First-principles data

formula; symmetry; system; method; result; experimental value
rhombohedral yttrium magnesium arsenide YMg3As3; R-3; -; DFT-r2SCAN; magnetic moment per atom 0.00 μ_B/atom; -
hexagonal copper scandium aluminum oxide Cu3Sc2AlO6; P63/mcm; -; r2SCAN+U; heat of formation -2.55 eV/atom; -
orthorhombic bismuth arsenide BiAs; Pnma; -; HSE06+D3; heat of formation 0.00 eV/atom; -
monoclinic Na2WOF6; Cm; -; the Bethe-Salpeter equation for an X-ray absorption spectrum (on r2SCAN's bands); X-ray absorption cross section at the first maximum of the oxygen K edge from the Bethe–Salpeter equation 5.18 Mb; -
triclinic Cu3AlGeS5; P1; -; DFT-r2SCAN; "ρ 4.09 g/cc; formation energy with respect to competing phases 22 meV atom⁻¹; cohesive energy per atom 4.00 eV/atom"; -
monoclinic potassium cadmium indium selenide KCdInSe3; Cc; -; r2SCAN+rVV10; theoretical electronic band gap 1.80 eV; -
Cs4SnTe4; P-43n; temperature: 300; Boltzmann equation in PET-MAD, on a structure that the potential relaxed and DFT didn't; "relative coherence contribution to the lattice thermal conductivity at room temperature (BTE, machine-learned potential) 39.91 %; proportion of heat-carrying phonon scattering due to 4-phonon interactions at room temperature (Peierls-Boltzmann equation, machine-learning force field) 6.7 %; mean free path above which phonons carry half of the heat at room temperature (Boltzmann transport, machine-learned potential) 21.9 nm; lattice thermal conductivity κa at room temperature (Boltzmann transport, ML potential) 0.34 W/(m·K); lattice thermal conductivity κb at room temperature from BTE calculations with an ML potential 0.34 W/(m·K); MLIP-based BTE lattice thermal conductivity along c at room temperature 0.34 W/(m·K)"; -
tetragonal copper manganese sulfide CuMnS2; I-42d; -; DFT-r2SCAN; "shear modulus 17 GPa; Young's modulus 49 GPa"; -
rhombohedral ScZrNb3C3N2; R3m; spin-orbit: if heavy; r2SCAN with the coupling to phonons; Sommerfeld coefficient γ (r2SCAN, SOC-corrected where applicable) 14.95 mJ/(mol K²); -
monoclinic thallium mercury sulfide Tl2Hg3S4; C2/c; -; DFT-HSE06; theoretical electronic band gap 2.32 eV; optical gap 2.05 eV (at an unstated temperature)
GeSb2Te; R3m; -; r2SCAN+rVV10; atomic volume 29.8 Å3/atom; -
Sc3Sb2S; P-3m1; (10-13) surface; r2SCAN+rVV10; surface energy 0.85 J/m^2; -
hexagonal strontium nickel hydride SrNiH3; P63/mmc; -; DFT-r2SCAN; "ρ 4.93 g/cc; formation energy with respect to competing phases 35 meV atom⁻¹; cohesive energy per atom 3.14 eV/atom; DOS at the Fermi level 0.21 per eV per atom"; -
TlCu2TaTe4; C2; -; r2SCAN+rVV10; magnetic moment per atom 0.00 μ_B/atom; -
BaLaThCuAu2Bi4; Cc; temperature: 300, bands: hse06, carriers: holes, doping: 19; AMSET without the carriers' screening of phonons (r2SCAN's bands fitted to HSE06's, with spin-orbit coupling); "hole mobility at room temperature (AMSET) 281 cm2/V·s; hole mobility μh at room temperature along the second-highest-mobility axis (AMSET) 210 cm2/V·s; relative contribution of polar optical phonons to hole scattering in the pure crystal at room temperature 97 %; polar optical phonon scattering rate of holes in the pure crystal at room temperature 12.2 per ps; hole mobility at p = 10¹⁹ cm⁻³ and 300 K (AMSET) 184 cm2/V·s; hole conductivity σp from AMSET (10¹⁹ holes/cm³, 300 K) 294 S/cm"; -
cubic strontium lanthanum oxide Sr3LaO4; Pm-3m; -; DFT-r2SCAN; K0 105 GPa; -
hexagonal sodium tantalum sulfide NaTaS2; P-6m2; -; DFT-r2SCAN; atomic volume 17.8 Å3/atom; -
monoclinic iron palladium arsenide Fe3PdAs8; P2/m; (001) surface; DFT-r2SCAN; surface energy 1.10 J/m^2; -
cubic Si19C4; P-43n; -; DFT-r2SCAN; magnetic moment per atom 0.00 μ_B/atom; -
rhombohedral aluminum chromium oxide AlCrO3; R3c; temperature: 600; r2SCAN+U; "4-phonon to total scattering rate ratio τ_4ph⁻¹/τ_tot⁻¹ for heat-carrying modes (phonon BTE, r2SCAN+U, 600 K) 5.3 %; phonon mean free path at 50% cumulative lattice thermal conductivity at 600 K (BTE, r2SCAN+U) 27.7 nm"; -
Ga5P3Se3; Pmc21; (010) surface; r2SCAN+rVV10; ionization energy 5.67 eV; -
orthorhombic GeAsSe; Pnna; -; r2SCAN+D4; heat of formation -0.21 eV/atom; -
rhombohedral Hf2Ta2CN3; R-3m; (01-18) surface; DFT-r2SCAN; work function φ 2.70 eV; -
trigonal platinum zirconium oxide Pt2ZrO6; P-31m; temperature: 300, grain: 50; Boltzmann equation in PET-MAD, on a structure that the potential relaxed and DFT didn't; orientationally averaged lattice thermal conductivity κ_lat with grain-boundary scattering (d = 50 nm, T = 300 K, ML potential, BTE) 10.67 W/(m·K); -
cubic lead copper oxide PbCu6O8; Fm-3m; -; r2SCAN+U; heat of formation -0.84 eV/atom; -
triclinic ordered W0.5Mo0.5S4; P1; -; vdW-DF-cx; heat of formation -0.54 eV/atom; -
monoclinic ordered PrTa0.5Nb0.5O4; C2; -; r2SCAN, quasi-harmonic to first order; "αV/3 at room temperature (r2SCAN) 13.5 ppm/°C; mean linear CTE (300–1000 K, r2SCAN) 14.5 ppm/°C; r2SCAN Grüneisen parameter γ at room temperature 2.01; isochoric temperature derivative of pressure at room temperature from r2SCAN 4.70 MPa/K"; -
BaSnAs2; I-42d; -; r2SCAN+rVV10; magnetic moment per atom 0.00 μ_B/atom; -
orthorhombic tin sulfide SnS; Ama2; -; r2SCAN+rVV10; magnetic moment per atom 0.00 μ_B/atom; -
α-CdP2; -; -; r2SCANh; magnetic moment per atom 0.00 μ_B/atom; -
Ba6CoSc2Ta3O18; P-3m1; (0001) surface, no spin; r2SCAN+rVV10; surface energy 1.53 J/m^2; -
orthorhombic rubidium praseodymium zinc sulfide RbPrZnS3; Cmcm; -; r2SCAN+rVV10; "shear modulus 13 GPa; Young's modulus 33 GPa"; -